Computed values

| Crystal | Symmetry | System | experiment | Functional | Remark | Result |
|---|---|---|---|---|---|---|
| BiNSe2F6 | Cmmm | - | - | HSE06+D3 | doubtful: two programs disagree under rev-vdW-DF2 | calculated direct gap E_g,dir 1.825 eV; direction-averaged hole mass m_h (harmonic mean) 0.706 m₀ |
| ScOI | No. 12 | -3% (100) biaxial strain, out-of-plane dimension fixed | - | HSE06+D3 | - | calculated direct gap E_g,dir 3.518 eV; mean in-plane stress (negative in compression) -5.475 GPa |
| C2H8MgN2O4Se2 | No. 14 | at p = 8 GPa | - | r²SCAN50 | - | calculated direct gap E_g,dir 7.168 eV |
| C4H8N10O8 | No. 2 | - | - | r²SCAN+D4 | - | calculated direct gap E_g,dir 2.922 eV |
| CaSF | No. 12 | - | - | HSEsol+SOC | - | calculated direct gap E_g,dir 3.735 eV; Voigt–Reuss–Hill shear modulus 21.01 GPa; aggregate Young's modulus Y (VRH) 55.69 GPa; Poisson's ratio ν_H in the Hill approximation 0.326; polycrystalline P-wave velocity 5.414 km/s; polycrystalline shear wave velocity 2.754 km/s |
| 2H-BaNiO3 | P63/mmc | +2% biaxial strain in the (11-20) plane | - | DFT-HSE06 | - | calculated direct gap E_g,dir 3.246 eV; strain energy per atom 6.763 meV/atom; mean in-plane stress (negative in compression) 4.229 GPa |
| InBa2O3Br | No. 129 | - | - | DFT-HSE06 | - | calculated direct gap E_g,dir 3.777 eV; direction-averaged hole mass m_h (harmonic mean) 0.821 m₀ |
| C5H6IN3O2 | No. 19 | at p = 1 GPa | C5H6IN3O2 (P212121) at ambient pressure: optical gap 2.53 eV (UV-Vis transmission cutoff) | HSE06+D3(BJ) | - | calculated direct gap E_g,dir 2.599 eV |
| NaK2GeOF5 | No. 107 | - | - | QSGW | - | calculated direct gap E_g,dir 8.685 eV |
| ordered In0.25Ga0.75P0.25Sb0.75 | No. 38 | +1.5% equibiaxial strain in (100) | - | DFT-HSE06 | - | calculated direct gap E_g,dir 0.404 eV; optical transition energy (median) 3.700 eV |
| wurtzite ZnS | - | wurtzite input cell | band gap 3.91 eV (2H, 2 K, gap at Gamma) | DFT-HSE06 | - | calculated direct gap E_g,dir 3.453 eV |
| Al2Te3 | No. 44 | - | Al2Te3 (hexagonal, P63mc): band gap 2.3 eV | DFT-HSE06 | - | calculated direct gap E_g,dir 1.796 eV |